Compound & Symmetry & Case & Functional & V/N [Å^3/atom] & expt. \\
\hline
tetragonal Ni3 Pt1 Ta8 & P422 & - & PET-OMat-S (machine-learned potential) & 16.2 & - \\
tetragonal Ge1 In1 Na1 S4 & I-4 & - & PET-OMAD-S+D3(BJ) (machine-learned potential) & 24.6 & - \\
hexagonal Hg2 U1 & P6/mmm & +1.2% (0001) biaxial strain & DFT-r2SCAN & 23.5 & unstrained Hg2 U1 (P6/mmm): volume = 23.00 Å³/atom (diffraction) \\
BaGe2As2 & P42mc & - & PET-OMAD-S (machine-learned potential) & 26.2 & volume = 26.26 Å³/atom (diffraction) \\